First-principles data

At the DFT (PBEsol) level, Y2ScGaN4 (space group R3m) shows a computed band gap of 0.50 eV. As measured, Si0.7Ge0.3 (alloy, amorphous) has an optical gap of 1.5 eV (film, hydrogenated (a-SiGe:H), Tauc plot). At the GFN1-xTB (tight binding) level, Ge3Si7 (space group P1) shows a computed widest gap near the Fermi level of 0.401 eV and a computed gap between filled and empty levels of 0.401 eV. As measured, GeSe (Pnma) has an electron affinity of 4.27 eV (ionisation energy less the band gap). According to optB86b-vdW, an isolated sheet of alpha-germanium selenide (space group Pnma) (4 layers) has an electron affinity of 3.83 eV. According to DFT-LDA, Al5PAs3Sb (space group R3m) has a hole mass (harmonic mean over directions) of 0.265 m_e. According to DFT (PBE), the (11-20) face of lithium gallium selenide (LiGaSe2) (space group R3m) (10.1 Å film) has a mean distance to the nearest neighbour of 2.391 Å, a distance between the film's outermost nuclei of 9.126 Å and a shortest distance between two atoms of 2.282 Å. According to PBE0@PBE, ordered Cd0.5Zn0.5Se0.75Te0.25 (010) (space group Cm) (8.4 Å film) has an ionization potential of 6.48 eV. At the DFT (PBEsol) level, an isolated sheet of molybdenum disulfide (MoS2) shows a lattice constant a of 3.140 Å, a mean distance to the nearest neighbour of 2.391 Å, a height between the outermost atoms of 3.118 Å and a mean distance from Mo to its 6 nearest neighbours of 2.391 Å. According to DFT (PBE), YScN2 (110) (space group P4/mmm) (16.5 Å film) has an electron affinity of 3.14 eV. According to DFT (PBEsol), ThFe2CSi (100) (space group Cmcm) (7.7 Å film) has a surface energy of 2.53 J/m². According to DFT (PBE), the (001) surface of rock-salt LaSe (space group Fm-3m) (12.2 Å film) has a density of states within about 0.2 eV of the Fermi level of 0.665 states/eV per atom. At the DFT (PBEsol) level, ε-iron monosilicide (001) (space group P2_13) (8.8 Å film) (remark: doubtful) shows a work function of 4.65 eV. At the DFT (PBEsol) level, Pb substituting for In (site 1 of 2) in Y2Sc3In2N7 (space group Imm2) (1 in 4) (remark: doubtful) shows a net spin moment of the cell of 0.180 μB and a largest spin moment on one atom of 0.032 μB.